Relaxed structures from a DFT study of interstitial As in ZrSiO4 (I41/amd)

They can include metastable forms and reference structures, such as a clean host or a free molecule. Learned potentials proposed many of the starting structures, and made any amorphous part.

A periodic cell (AsO64Si16Zr16, charge +5), relaxed in HSE06 with forces of up to 0.12 eV/Å left:
97
Lattice="6.6226 -6.6226 5.988 6.6226 6.6226 5.988 -6.6226 -6.6226 5.988" pbc="T T T"
O 1.176 -1.724 2.582
O -1.244 -1.289 2.779
Si 0.137 -1.644 3.789
Zr 3.385 1.564 3.861
O 3.264 -2.898 4.146
O 3.273 -0.481 4.169
O -0.048 -2.87 4.785
O 0.146 -0.399 4.797
Zr -0.005 -4.986 5.231
Si 3.278 -1.704 5.231
O -4.553 -5.14 5.629
O 2.112 -5.031 5.677
O -2.111 -4.917 5.695
O 4.582 -4.834 5.665
O 2.118 1.636 5.695
O 4.546 1.575 5.69
O 2.084 -1.715 6.316
O 4.5 -1.711 6.293
Zr 6.545 -1.596 6.601
Zr 6.723 4.793 6.566
Si -3.35 -5.074 6.696
Si 3.337 -4.845 6.673
Zr 0.024 -1.668 6.728
Si 3.323 1.59 6.764
O 6.526 -6.293 7.082
O -0.021 -6.197 7.121
O 0.017 -3.76 7.132
O 6.826 -3.702 7.071
O 6.673 0.406 7.169
O 6.55 2.834 7.16
O 3.692 -6.225 7.683
O -3.724 -3.748 7.708
O 3.318 0.393 7.831
O 3.348 2.81 7.84
O -3.293 -6.165 7.867
O 3.256 -3.806 7.88
Zr 3.135 -8.468 8.225
Zr -3.303 -8.294 8.225
As 5.351 -6.253 8.225
Si -0.021 -4.981 8.197
Si 7.915 -3.689 8.225
Zr 3.31 -1.662 8.225
Si 6.623 1.62 8.252
O -1.249 -8.289 8.619
O 1.169 -8.253 8.61
O -1.178 -1.695 8.61
O 1.245 -1.663 8.624
O 5.439 -1.652 8.583
O 7.856 -2.082 8.742
O 1.192 -5.055 9.29
O -1.235 -4.929 9.281
O 5.407 1.623 9.329
O 7.843 1.657 9.318
O 5.311 -5.077 9.368
O 7.902 -4.778 9.379
Si -0.051 -8.281 9.686
Si 0.041 -1.671 9.688
Zr 3.319 1.61 9.739
Zr 9.936 1.665 9.721
Si 6.53 -1.709 9.754
Zr 3.151 -4.881 9.885
O 3.241 -7.043 10.091
O 10.034 -2.905 10.109
O 3.37 -0.446 10.128
O 3.261 -9.486 10.15
O 3.336 -2.858 10.164
O 9.98 -0.468 10.154
O 0.065 -2.924 10.741
O -0.003 -9.486 10.755
O -0.069 -7.058 10.76
O 6.464 -2.911 10.821
O 0.002 -0.48 10.775
O 6.686 -0.469 10.755
Zr 0.021 -11.575 11.137
Si 3.269 -8.236 11.216
Zr -0.025 -5.006 11.22
Si 9.99 -1.712 11.222
Si 3.351 -1.63 11.219
Zr 6.652 -4.96 11.301
O 4.501 -4.977 11.663
O 2.057 -4.918 11.698
O 2.076 -8.192 12.329
O 4.513 -8.247 12.284
O 8.741 -1.719 12.288
O 11.183 -1.742 12.348
O 2.123 -1.642 12.274
O 4.535 -1.613 12.31
Zr 6.591 -1.663 12.699
Si 3.31 -4.941 12.751
O 6.614 -6.194 13.137
O 6.643 -3.758 13.142
O 3.289 -6.159 13.828
O 3.316 -3.736 13.814
Zr 3.454 -8.15 14.213
Si 6.624 -4.979 14.213
O 5.41 -4.987 15.29
O 7.846 -4.963 15.284

A periodic cell (AsO64Si16Zr16, charge +4, net moment 1 μB), relaxed in HSE06 with forces of up to 0.17 eV/Å left:
97
Lattice="6.6226 -6.6226 5.988 6.6226 6.6226 5.988 -6.6226 -6.6226 5.988" pbc="T T T"
O 1.2 -1.692 2.611
O -1.228 -1.709 2.67
Si 0.061 -1.718 3.747
Zr 3.387 1.557 3.859
O 3.253 -2.896 4.148
O 3.298 -0.478 4.168
O 0.01 -0.42 4.732
O 0.03 -2.894 4.832
Zr 0.014 -4.988 5.245
Si 3.273 -1.7 5.23
O -4.549 -5.139 5.625
O 4.568 -4.825 5.641
O 2.126 -5.076 5.7
O -2.102 -4.907 5.697
O 2.108 1.616 5.685
O 4.541 1.586 5.692
O 2.075 -1.659 6.31
O 4.496 -1.715 6.293
Zr 6.539 -1.601 6.59
Zr 6.667 4.828 6.629
Si -3.346 -5.072 6.688
Si 3.364 -4.89 6.704
Zr 0.023 -1.679 6.721
Si 3.313 1.595 6.761
O 6.466 -6.26 7.055
O -0.033 -6.196 7.129
O 6.844 -3.687 7.05
O 6.597 2.814 7.141
O 0.024 -3.763 7.153
O 6.67 0.391 7.182
O -3.728 -3.747 7.701
O 3.747 -6.18 7.765
O 3.209 -3.778 7.849
O 3.324 0.398 7.831
O 3.317 2.817 7.83
O -3.279 -6.158 7.865
Zr 3.217 -8.433 8.207
Zr -3.314 -8.293 8.221
Si -0.019 -4.985 8.211
Si 7.912 -3.689 8.22
Zr 3.3 -1.662 8.229
Si 6.629 1.619 8.253
As 5.499 -6.183 8.433
O -1.235 -8.295 8.617
O 1.2 -8.238 8.615
O -1.186 -1.699 8.618
O 1.232 -1.658 8.628
O 5.428 -1.661 8.595
O 7.844 -2.083 8.738
O 1.196 -5.061 9.297
O -1.237 -4.924 9.289
O 5.303 -4.742 9.319
O 5.413 1.642 9.328
O 7.85 1.65 9.322
O 7.898 -4.794 9.362
Si -0.027 -8.281 9.679
Si 0.032 -1.678 9.702
Zr 3.317 1.625 9.735
Zr 9.938 1.668 9.737
Zr 3.175 -4.87 9.847
Si 6.523 -1.707 9.761
O 3.336 -7.045 10.094
O 9.996 -2.91 10.094
O 9.959 -0.472 10.129
O 3.363 -0.438 10.133
O 3.236 -9.492 10.155
O 3.292 -2.848 10.169
O 0 -9.489 10.747
O 6.678 -0.459 10.75
O -0.068 -7.059 10.761
O 0.05 -2.92 10.761
O -0.008 -0.48 10.78
O 6.507 -2.891 10.852
Zr 0.008 -11.598 11.16
Si 3.284 -8.245 11.211
Zr -0.013 -4.994 11.229
Si 9.96 -1.71 11.201
Si 3.324 -1.621 11.229
Zr 6.626 -4.95 11.28
O 4.507 -4.975 11.661
O 2.07 -4.941 11.681
O 4.517 -8.286 12.293
O 2.085 -8.174 12.319
O 8.734 -1.692 12.287
O 11.159 -1.748 12.299
O 2.103 -1.628 12.292
O 4.527 -1.62 12.305
Si 3.31 -4.943 12.744
Zr 6.601 -1.66 12.713
O 6.608 -6.199 13.116
O 6.642 -3.768 13.144
O 3.298 -6.161 13.821
O 3.315 -3.738 13.81
Zr 3.451 -8.15 14.203
Si 6.624 -4.994 14.21
O 5.406 -5.002 15.283
O 7.841 -4.989 15.282

A periodic cell (AsO64Si16Zr16, charge +3), relaxed in HSE06 with forces of up to 0.15 eV/Å left:
97
Lattice="6.6226 -6.6226 5.988 6.6226 6.6226 5.988 -6.6226 -6.6226 5.988" pbc="T T T"
O 1.111 -1.699 2.607
O -1.276 -1.625 2.664
Si -0.062 -1.638 3.744
As 2.857 2.138 3.655
O 3.203 -3.022 4.149
O 2.857 -0.67 4.171
O -0.031 -2.856 4.809
O 0.006 -0.423 4.825
Zr 0.024 -4.951 5.229
Si 3.136 -1.871 5.258
O -4.495 -5.092 5.73
O 2.116 -5.021 5.68
O 4.558 -5.009 5.65
O -2.065 -4.947 5.71
O 4.646 1.434 5.722
O 2.119 1.801 5.655
O 4.539 -1.485 5.98
O 2.061 -1.833 6.431
Si 3.351 -4.992 6.736
Zr -0.042 -1.653 6.746
Zr 6.6 -1.629 6.745
Si 3.345 1.618 6.728
Zr 6.551 5.005 6.742
Si -3.263 -5.091 6.794
O 0.085 -3.73 7.117
O 6.577 -3.715 7.135
O 6.718 0.453 7.137
O 0.045 -6.186 7.194
O 6.659 -6.163 7.19
O 6.655 2.882 7.172
O 3.348 -6.207 7.816
O 3.421 -3.748 7.784
O 3.248 0.398 7.8
O 3.393 2.841 7.795
O -3.097 -6.321 7.869
O -3.467 -3.825 7.87
Zr -3.504 -8.437 8.167
Zr 3.288 -8.315 8.233
Si 0.18 -4.916 8.195
Si 6.57 -4.915 8.198
Si 6.645 1.644 8.245
Zr 3.236 -1.671 8.297
O 1.162 -8.327 8.594
O 7.796 -1.654 8.636
O 5.368 -1.632 8.583
O -1.269 -1.681 8.655
O 1.171 -1.631 8.7
O -1.352 -8.134 8.894
O 5.44 -4.986 9.332
O 1.355 -4.889 9.302
O -1.023 -4.833 9.296
O 7.784 -4.774 9.329
O 5.415 1.631 9.304
O 7.855 1.639 9.323
Si 0.059 -8.326 9.736
Zr 3.389 -4.999 9.705
Si -0.06 -1.619 9.741
Si 6.565 -1.643 9.702
Zr 3.333 1.632 9.748
Zr 9.961 1.585 9.751
Zr -2.012 -6.41 9.991
O 3.254 -9.525 10.144
O 3.273 -7.09 10.143
O 3.313 -2.891 10.149
O 9.747 -2.815 10.097
O 9.926 -0.473 10.128
O 3.327 -0.464 10.173
O -0.026 -6.964 10.687
O 0.08 -9.469 10.843
O 6.571 -2.855 10.793
O -0.03 -2.826 10.839
O -0.063 -0.418 10.829
O 6.569 -0.44 10.799
Zr 0.036 -11.594 11.227
Si 3.276 -8.307 11.211
Si 3.309 -1.687 11.237
Si 9.871 -1.621 11.247
Zr 6.613 -4.955 11.292
Zr 0.207 -4.801 11.301
O 4.576 -5.014 11.647
O 2.177 -4.977 11.654
O 2.059 -8.252 12.297
O 4.483 -8.327 12.304
O 2.058 -1.695 12.289
O 4.498 -1.731 12.345
O 11.105 -1.711 12.274
O 8.67 -1.647 12.3
Si 3.384 -5.008 12.725
Zr 6.597 -1.634 12.658
O 6.663 -6.163 13.159
O 6.583 -3.717 13.169
O 3.348 -6.213 13.795
O 3.352 -3.806 13.793
Zr 3.271 -8.225 14.157
Si 6.65 -4.945 14.241
O 5.431 -4.951 15.31
O 7.863 -4.939 15.324

A periodic cell (AsO64Si16Zr16, charge +2, net moment 1 μB), relaxed in HSE06 with forces of up to 0.10 eV/Å left:
97
Lattice="6.6226 -6.6226 5.988 6.6226 6.6226 5.988 -6.6226 -6.6226 5.988" pbc="T T T"
O 1.212 -1.684 2.632
O -1.224 -1.996 2.654
Si -0.006 -1.707 3.714
Zr 3.398 1.558 3.876
O 3.316 -2.89 4.141
O 3.292 -0.476 4.171
O 0.046 -2.89 4.831
O -0.005 -0.481 4.822
Zr 0.008 -4.958 5.224
Si 3.285 -1.701 5.23
O -4.527 -5.094 5.591
O 2.087 -4.926 5.612
O 4.519 -5.003 5.707
O -2.094 -4.91 5.696
O 2.108 1.611 5.684
O 4.544 1.594 5.7
O 2.097 -1.687 6.318
O 4.51 -1.683 6.292
Zr 6.542 -1.591 6.583
Si -3.346 -5.069 6.676
Si 3.254 -4.991 6.741
Zr 0.032 -1.673 6.698
Zr 6.658 4.869 6.664
Si 3.306 1.617 6.769
O 6.734 -6.196 7.006
O -0.005 -6.188 7.134
O 6.851 -3.658 7.064
O 6.646 2.802 7.099
O 0.007 -3.755 7.151
O 6.668 0.39 7.174
O -3.721 -3.739 7.693
O -3.286 -6.158 7.85
O 3.016 -6.213 7.778
O 3.296 -3.778 7.824
O 3.318 0.402 7.827
O 3.294 2.841 7.823
Zr -3.32 -8.297 8.206
Zr 3.293 -8.318 8.218
Si -0.008 -4.975 8.211
Si 7.924 -3.677 8.226
Zr 3.309 -1.681 8.235
Si 6.624 1.632 8.231
As 5.67 -6.106 8.422
O -1.235 -8.275 8.619
O 1.204 -8.303 8.627
O -1.186 -1.686 8.622
O 1.239 -1.68 8.632
O 5.444 -1.646 8.605
O 7.861 -2.077 8.754
O 1.171 -4.961 9.332
O -1.245 -4.939 9.274
O 5.408 1.637 9.306
O 7.847 1.658 9.287
O 7.951 -4.764 9.378
O 5.423 -4.66 9.417
Si -0.022 -8.3 9.681
Si 0.034 -1.683 9.701
Zr 3.302 1.65 9.711
Zr 9.925 1.672 9.748
Zr 3.242 -4.938 9.751
Si 6.537 -1.694 9.776
O 3.369 -7.065 10.127
O 10.043 -2.9 10.101
O 9.909 -0.469 10.123
O 3.356 -0.446 10.134
O 3.225 -9.503 10.175
O 3.301 -2.868 10.151
O -0.041 -7.06 10.749
O 6.693 -0.434 10.744
O -0.042 -9.496 10.765
O 0.012 -2.902 10.778
O 0 -0.477 10.76
O 6.546 -2.857 10.885
Zr -0.01 -11.635 11.199
Si 3.286 -8.269 11.226
Zr 0.017 -4.975 11.214
Si 9.955 -1.698 11.205
Si 3.329 -1.648 11.217
Zr 6.598 -4.949 11.267
O 2.089 -4.974 11.642
O 4.514 -4.994 11.663
O 4.509 -8.318 12.314
O 2.082 -8.175 12.328
O 8.725 -1.751 12.263
O 2.109 -1.662 12.285
O 4.535 -1.625 12.296
O 11.16 -1.638 12.298
Si 3.303 -4.951 12.723
Zr 6.634 -1.659 12.73
O 6.599 -6.207 13.14
O 6.603 -3.773 13.15
O 3.294 -6.165 13.813
O 3.306 -3.744 13.793
Zr 3.457 -8.148 14.208
Si 6.603 -4.995 14.221
O 5.385 -5.003 15.3
O 7.824 -4.991 15.285

A periodic cell (AsO64Si16Zr16, charge +1), relaxed in HSE06 with forces of up to 0.17 eV/Å left:
97
Lattice="6.6226 -6.6226 5.988 6.6226 6.6226 5.988 -6.6226 -6.6226 5.988" pbc="T T T"
O -1.262 -1.679 2.636
O 1.125 -2.179 2.678
As 1.402 -0.249 2.787
Zr 3.465 1.772 3.726
Si -0.127 -1.679 3.8
O 3.383 -2.858 4.149
O 3.186 -0.415 4.149
O -0.095 -2.891 4.872
O -0.254 -0.501 4.983
Zr 0.023 -4.961 5.223
Si 3.279 -1.66 5.232
O -2.063 -4.889 5.581
O 2.128 -4.935 5.644
O 2.09 1.665 5.617
O 4.529 1.653 5.636
O -4.499 -4.985 5.724
O 4.571 -5.01 5.666
O 2.059 -1.682 6.295
O 4.504 -1.594 6.289
Si 3.341 -4.963 6.727
Si -3.209 -4.917 6.725
Zr 6.596 -1.628 6.713
Si 3.296 1.658 6.711
Zr 6.547 4.829 6.664
Zr -0.059 -1.662 6.765
O 0.035 -6.179 7.139
O 6.53 -3.723 7.086
O 6.644 0.42 7.144
O 6.57 2.808 7.083
O 0.016 -3.755 7.165
O 6.71 -6.191 7.288
O 3.33 -6.176 7.809
O -2.924 -6.078 7.804
O -3.26 -3.696 7.804
O 3.351 -3.743 7.798
O 3.293 0.448 7.793
O 3.307 2.88 7.783
Zr -3.21 -8.336 8.144
Zr 3.287 -8.272 8.231
Si 0.05 -4.971 8.219
Si 6.557 -4.822 8.229
Zr 3.289 -1.644 8.216
Si 6.633 1.635 8.219
O -1.187 -8.256 8.621
O 1.224 -8.269 8.639
O 5.385 -1.662 8.644
O 7.814 -1.679 8.641
O -1.233 -1.625 8.668
O 1.209 -1.636 8.663
O 7.894 -4.784 9.2
O 1.258 -4.985 9.298
O -1.131 -4.921 9.342
O 5.42 -4.918 9.345
O 5.412 1.65 9.272
O 7.848 1.654 9.293
Si 0.012 -8.278 9.71
Zr 3.313 -4.961 9.726
Si 6.601 -1.662 9.721
Si -0.008 -1.63 9.727
Zr 3.339 1.668 9.715
Zr 9.948 1.669 9.726
O 3.282 -9.485 10.14
O 3.279 -2.867 10.132
O 9.946 -2.837 10.147
O 3.303 -0.426 10.14
O 9.906 -0.411 10.142
O 3.308 -7.054 10.154
O -0.003 -9.493 10.777
O -0.012 -7.061 10.783
O -0.015 -2.873 10.787
O 6.617 -2.875 10.807
O -0.005 -0.444 10.842
O 6.614 -0.441 10.792
Zr 0.037 -11.573 11.192
Si 3.279 -8.276 11.227
Zr 0.034 -5 11.213
Si 3.285 -1.65 11.201
Si 9.913 -1.616 11.215
Zr 6.601 -4.959 11.299
O 2.1 -4.961 11.646
O 4.53 -4.958 11.65
O 2.046 -8.266 12.283
O 4.458 -8.302 12.344
O 2.079 -1.657 12.299
O 4.525 -1.682 12.258
O 8.709 -1.638 12.292
O 11.138 -1.64 12.277
Si 3.316 -4.981 12.718
Zr 6.633 -1.637 12.697
O 6.654 -6.157 13.171
O 6.627 -3.739 13.15
O 3.304 -6.186 13.793
O 3.356 -3.778 13.794
Zr 3.279 -8.249 14.205
Si 6.642 -4.947 14.239
O 5.426 -4.966 15.309
O 7.854 -4.942 15.323

A periodic cell (AsO64Si16Zr16, net moment 1 μB), relaxed in HSE06 with forces of up to 0.12 eV/Å left:
97
Lattice="6.6226 -6.6226 5.988 6.6226 6.6226 5.988 -6.6226 -6.6226 5.988" pbc="T T T"
O 1.136 -2.008 2.678
O -1.25 -1.667 2.66
Si -0.036 -1.717 3.744
Zr 3.368 1.697 3.754
O 3.351 -2.882 4.191
O 3.344 -0.441 4.153
O 0.03 -0.432 4.742
O -0.077 -2.87 4.88
Zr -0.005 -4.956 5.238
Si 3.316 -1.642 5.244
O -4.468 -4.71 5.503
O 2.099 -4.954 5.647
O -2.079 -4.86 5.576
O 2.087 1.646 5.637
O 4.538 -4.983 5.657
O 4.515 1.641 5.66
O 2.086 -1.644 6.304
O 4.526 -1.632 6.324
Si 3.311 -4.956 6.727
Si -3.271 -4.857 6.678
Zr -0.009 -1.648 6.737
Zr 6.621 -1.633 6.727
Si 3.287 1.651 6.727
Zr 6.578 4.854 6.75
O 6.547 -3.723 7.111
O 6.554 2.817 7.114
O 0.019 -6.164 7.157
O -0.014 -3.731 7.177
O 6.639 0.42 7.157
O 6.53 -6.172 7.301
O -2.672 -6.131 7.739
As -4.628 -6.304 7.752
O 3.301 -6.168 7.806
O -3.23 -3.692 7.819
O 3.294 -3.73 7.784
O 3.294 0.441 7.808
O 3.293 2.881 7.787
Zr 3.3 -8.256 8.229
Si -0.01 -4.951 8.236
Zr 3.304 -1.644 8.234
Si 6.622 1.633 8.23
Zr -3.25 -8.377 8.261
Si 6.487 -4.826 8.275
O -1.177 -8.323 8.64
O 1.231 -8.259 8.65
O 7.831 -1.66 8.659
O -1.218 -1.6 8.676
O 1.209 -1.635 8.664
O 5.402 -1.648 8.655
O 1.209 -4.961 9.307
O 5.3 -4.884 9.338
O 5.409 1.653 9.288
O 7.836 1.656 9.304
O -1.177 -4.893 9.371
O 7.689 -4.717 9.38
Si 0.02 -8.272 9.72
Zr 3.258 -4.954 9.736
Si 0.001 -1.62 9.75
Si 6.613 -1.64 9.736
Zr 9.923 1.645 9.739
Zr 3.316 1.699 9.7
O 3.348 -9.432 10.098
O 3.313 -2.866 10.105
O 3.289 -7.024 10.159
O 9.935 -2.863 10.163
O 3.294 -0.425 10.188
O 9.921 -0.433 10.156
O -0.003 -9.485 10.79
O -0.004 -7.056 10.794
O -0.035 -2.858 10.808
O 6.585 -2.83 10.841
O 6.61 -0.416 10.804
O 0.034 -0.422 10.861
Zr 0.007 -11.549 11.172
Si 3.312 -8.254 11.216
Zr -0.007 -4.971 11.22
Zr 6.589 -4.941 11.238
Si 3.303 -1.685 11.214
Si 9.919 -1.646 11.231
O 2.072 -4.952 11.66
O 4.505 -4.969 11.663
O 2.09 -8.287 12.29
O 4.523 -8.236 12.3
O 2.065 -1.83 12.251
O 4.515 -1.724 12.293
O 8.704 -1.642 12.298
O 11.14 -1.649 12.299
Si 3.292 -4.986 12.729
Zr 6.609 -1.641 12.719
O 6.601 -6.183 13.12
O 6.618 -3.75 13.136
O 3.283 -6.201 13.8
O 3.312 -3.799 13.831
Zr 3.31 -8.262 14.224
Si 6.607 -4.972 14.199
O 5.404 -4.975 15.295
O 7.819 -4.978 15.266

A periodic cell (AsO64Si16Zr16, charge -1), relaxed in HSE06 with forces of up to 0.17 eV/Å left:
97
Lattice="6.6226 -6.6226 5.988 6.6226 6.6226 5.988 -6.6226 -6.6226 5.988" pbc="T T T"
O -1.145 -1.758 2.581
O 1.233 -1.656 2.671
Si -0.001 -1.666 3.727
Zr 3.333 1.669 3.758
O 3.309 -2.857 4.191
O 3.309 -0.418 4.171
O -0.01 -2.874 4.806
O 0.052 -0.447 4.804
Zr 0.006 -4.962 5.236
Si 3.327 -1.631 5.246
O 4.545 -4.945 5.634
O -2.082 -4.99 5.664
O -4.521 -4.941 5.684
O 2.102 -4.934 5.662
O 2.1 1.689 5.668
O 4.544 1.682 5.663
O 2.112 -1.637 6.324
O 4.56 -1.603 6.305
Si -3.292 -4.964 6.749
Si 3.338 -4.927 6.719
Zr 0.003 -1.652 6.727
Si 3.322 1.699 6.735
Zr 6.6 4.973 6.743
Zr 6.661 -1.687 6.78
O -0.071 -3.737 7.098
O 6.7 0.439 7.097
O 0.055 -6.176 7.223
O 6.634 -6.172 7.169
O 6.624 -3.745 7.172
O 6.576 2.867 7.151
O -3.314 -6.192 7.807
O 3.377 -6.118 7.802
O 3.37 -3.687 7.769
O 3.318 0.468 7.795
O 3.33 2.898 7.82
O -3.225 -3.792 7.875
Zr -3.346 -8.261 8.225
Si 6.662 -4.957 8.242
Si -0.009 -4.899 8.229
Zr 3.316 -1.609 8.217
Si 6.635 1.639 8.21
Zr 3.325 -8.23 8.316
O 1.042 -8.668 8.51
O -1.311 -8.303 8.637
O 5.421 -1.617 8.642
O -1.201 -1.633 8.667
O 1.224 -1.644 8.657
O 7.832 -1.627 8.693
O -1.214 -4.958 9.319
O 7.878 -4.961 9.307
O 5.469 -4.896 9.324
O 1.172 -4.597 9.28
O 5.419 1.604 9.286
O 7.844 1.673 9.295
Si -0.08 -8.417 9.659
Zr 3.382 -4.851 9.703
Si 0.009 -1.62 9.729
Si 6.612 -1.632 9.748
Zr 3.321 1.686 9.717
Zr 9.942 1.678 9.72
O 4.05 -7.154 10.104
O 3.35 -2.784 10.107
O 3.29 -0.39 10.147
O 9.928 -0.405 10.144
O 3.393 -9.543 10.195
As 2.059 -6.909 10.24
O 9.932 -2.842 10.178
O -0.031 -7.083 10.657
O -0.055 -9.513 10.84
O 6.614 -2.858 10.807
O -0.066 -2.806 10.838
O 0.029 -0.402 10.796
O 6.603 -0.417 10.818
Zr 0.016 -11.598 11.231
Zr 6.618 -4.979 11.222
Zr 0.025 -4.85 11.211
Si 3.296 -1.606 11.22
Si 9.921 -1.607 11.243
Si 3.336 -8.322 11.293
O 4.501 -4.937 11.64
O 2.066 -4.55 11.741
O 2.078 -1.627 12.289
O 4.51 -1.627 12.287
O 8.695 -1.594 12.296
O 11.151 -1.583 12.292
O 4.543 -8.294 12.388
O 2.159 -8.593 12.492
Si 3.292 -4.885 12.73
Zr 6.603 -1.686 12.71
O 6.639 -6.207 13.142
O 6.533 -3.815 13.071
O 3.249 -6.157 13.749
O 3.388 -3.725 13.864
Zr 3.321 -8.291 14.249
Si 6.62 -4.978 14.203
O 5.416 -4.981 15.289
O 7.839 -4.947 15.279

A periodic cell (AsO64Si16Zr16, charge -2, net moment 1 μB), relaxed in HSE06:
97
Lattice="6.6226 -6.6226 5.988 6.6226 6.6226 5.988 -6.6226 -6.6226 5.988" pbc="T T T"
O -1.074 -2.259 2.541
O 1.255 -1.635 2.668
Si -0.004 -1.601 3.746
Zr 3.32 1.636 3.731
O 3.353 -2.879 4.149
O 3.326 -0.45 4.181
O -0.006 -2.846 4.837
O 0.353 -0.5 4.997
Zr 0.015 -4.93 5.205
Si 3.338 -1.68 5.243
O -2.046 -4.976 5.642
O -4.434 -4.864 5.574
O 2.099 -4.86 5.579
O 4.519 -5.065 5.694
O 4.552 1.636 5.657
O 2.122 1.67 5.652
O 4.565 -1.673 6.308
O 2.171 -1.762 6.367
Si -3.275 -4.966 6.705
Si 3.252 -4.994 6.721
Zr 6.63 -1.695 6.743
Zr 0.042 -1.648 6.715
Si 3.332 1.624 6.726
Zr 6.637 4.935 6.735
O 7.054 -6.106 6.948
O 6.746 2.793 7.05
O 0 -6.179 7.141
O 0.007 -3.757 7.145
O 6.616 -3.776 7.123
O 6.649 0.394 7.157
O 2.851 -6.189 7.712
O -3.289 -6.195 7.769
O -3.263 -3.766 7.798
O 3.358 -3.788 7.811
O 3.324 0.398 7.789
O 3.306 2.824 7.805
Zr -3.32 -8.284 8.217
Zr 3.274 -8.302 8.205
Si -0.001 -4.968 8.22
Si 6.66 -5.027 8.198
Zr 3.334 -1.696 8.24
Si 6.653 1.646 8.194
O 1.163 -8.348 8.606
O -1.223 -1.672 8.631
O -1.24 -8.264 8.654
O 1.225 -1.676 8.653
O 7.854 -1.687 8.666
O 5.424 -1.647 8.671
As 5.159 -6.658 8.9
O -1.228 -4.994 9.284
O 7.896 -4.999 9.291
O 1.175 -4.907 9.334
O 5.432 1.629 9.268
O 7.86 1.679 9.274
O 5.566 -4.458 9.415
Si -0.014 -8.289 9.719
Zr 3.289 -4.992 9.724
Si -0.008 -1.668 9.71
Si 6.645 -1.652 9.745
Zr 9.952 1.65 9.724
Zr 3.343 1.669 9.702
O 3.346 -9.483 10.127
O 3.314 -2.862 10.137
O 9.964 -2.885 10.128
O 9.911 -0.452 10.137
O 2.873 -7.079 10.225
O 3.312 -0.43 10.152
O -0.002 -9.501 10.794
O -0.005 -7.078 10.797
O -0.024 -2.874 10.794
O -0.018 -0.445 10.759
O 6.647 -0.405 10.785
O 6.72 -2.807 10.882
Zr 0.056 -11.606 11.225
Si 3.245 -8.279 11.218
Zr 0.029 -4.988 11.207
Zr 6.658 -4.944 11.229
Si 3.32 -1.658 11.214
Si 9.943 -1.672 11.208
O 4.553 -5.039 11.645
O 2.118 -4.943 11.646
O 4.51 -8.212 12.248
O 2.11 -1.7 12.29
O 4.541 -1.656 12.283
O 8.727 -1.715 12.275
O 11.16 -1.648 12.272
O 2.089 -8.4 12.358
Si 3.334 -4.984 12.713
Zr 6.637 -1.642 12.72
O 6.606 -3.761 13.135
O 6.624 -6.189 13.182
O 3.293 -6.196 13.795
O 3.358 -3.763 13.785
Zr 3.321 -8.296 14.2
Si 6.621 -4.964 14.226
O 5.403 -4.961 15.297
O 7.852 -4.961 15.283

A periodic cell (AsO64Si16Zr16, charge -3), relaxed in HSE06:
97
Lattice="6.6226 -6.6226 5.988 6.6226 6.6226 5.988 -6.6226 -6.6226 5.988" pbc="T T T"
O -1.136 -2.483 2.653
O 1.236 -1.674 2.693
Si -0.104 -1.626 3.693
Zr 3.319 1.624 3.723
O 3.357 -2.888 4.151
O 3.311 -0.46 4.169
O 0.006 -2.835 4.864
O 0.145 -0.48 4.939
Zr 0.022 -4.911 5.214
Si 3.323 -1.683 5.237
O 2.11 -4.863 5.582
O -4.408 -4.841 5.552
O 2.127 1.636 5.647
O 4.522 -5.078 5.679
O -2.036 -4.981 5.652
O 4.552 1.626 5.652
O 2.14 -1.728 6.344
O 4.543 -1.667 6.309
Si -3.274 -4.974 6.703
Si 3.267 -5.015 6.722
Zr 6.613 -1.656 6.742
Zr 0.017 -1.635 6.702
Si 3.335 1.603 6.721
Zr 6.591 4.992 6.811
O 7.176 -6.013 6.954
O 6.764 2.813 7.038
O 0.007 -6.163 7.15
O 6.583 -3.711 7.131
O 0.026 -3.742 7.162
O 6.646 0.424 7.161
O 2.823 -6.203 7.706
O -3.275 -6.2 7.772
O -3.274 -3.772 7.791
O 3.38 -3.795 7.799
O 3.327 0.379 7.788
O 3.282 2.794 7.81
Zr -3.343 -8.296 8.212
Zr 3.349 -8.329 8.206
Si 0.03 -4.957 8.234
Si 6.62 -4.939 8.234
Zr 3.318 -1.701 8.25
Si 6.64 1.685 8.199
As 5.235 -6.65 8.521
O 1.183 -8.331 8.625
O -1.234 -1.658 8.638
O -1.239 -8.257 8.656
O 7.838 -1.659 8.66
O 1.217 -1.647 8.655
O 5.41 -1.614 8.694
O -1.21 -4.985 9.285
O 7.892 -4.965 9.304
O 1.219 -4.911 9.334
O 5.43 1.566 9.283
O 7.856 1.71 9.277
O 5.595 -4.323 9.516
Si -0.009 -8.282 9.719
Zr 3.402 -5.03 9.689
Si -0.016 -1.657 9.72
Zr 9.955 1.639 9.728
Zr 3.351 1.656 9.701
Si 6.643 -1.626 9.758
O 3.304 -9.503 10.139
O 3.294 -2.878 10.137
O 9.91 -2.903 10.1
O 3.01 -7.083 10.21
O 9.907 -0.472 10.154
O 3.295 -0.445 10.162
O -0.009 -9.493 10.794
O 0.003 -7.068 10.798
O -0.014 -2.886 10.76
O -0.045 -0.438 10.781
O 6.66 -0.379 10.798
O 6.789 -2.751 10.92
Zr 0.077 -11.6 11.247
Si 3.242 -8.298 11.222
Zr 0.056 -4.954 11.203
Zr 6.654 -4.901 11.216
Si 3.308 -1.676 11.223
Si 9.925 -1.715 11.205
O 2.138 -4.978 11.632
O 4.561 -5.069 11.653
O 11.154 -1.814 12.23
O 2.072 -8.371 12.348
O 4.49 -8.257 12.27
O 2.11 -1.694 12.311
O 4.546 -1.673 12.275
O 8.739 -1.721 12.304
Si 3.335 -5.001 12.711
Zr 6.654 -1.622 12.74
O 6.61 -3.753 13.148
O 6.635 -6.188 13.18
O 3.291 -6.206 13.804
O 3.361 -3.776 13.779
Zr 3.309 -8.305 14.205
Si 6.623 -4.967 14.228
O 5.397 -4.966 15.287
O 7.849 -4.975 15.29
